Compound	Symmetry	Functional	V/N [Å^3/atom]	measured
Fe2CoRh	Fm-3m	r²SCAN	12.5	-
GaBr	Cmcm	r2SCAN+D4	26.8	-
MoCu3Ga3	R3	r²SCAN	14.0	-
CoPt2	Immm	r²SCAN	14.1	-
NiPtS2Cl2	P2/m	r2SCAN+rVV10	19.9	-
K4ZnSeS2	P-1	HSE06	29.2	-
YOF	C2/c	r²SCAN	13.5	YOF (R-3m): volume 13.10 Å³/atom (diffraction)
Li16O7	Fm-3m	r²SCAN	8.6	-
TlPbBi2NiNb3O13	P1	r²SCAN	14.2	-
Mg2SbN3	P42/mnm	HSE06	14.0	-
IrSiSe	P21/c	r²SCAN	17.4	-
K3Na(TeO3)2	P-3	r²SCAN	18.9	-
MgTi(BO3)2	R-3	r2SCAN+U	9.1	-
Ag2MgSiTe4	I-4	r²SCAN	31.3	-
Li2Sn(OH)6·2H2O	P21/c	r2SCAN+rVV10	7.8	volume 8.04 Å³/atom (100 K, diffraction)
Li2O2	P42/mnm	r²SCAN	9.6	Li2O2 (P63/mmc): volume 8.37 Å³/atom (diffraction)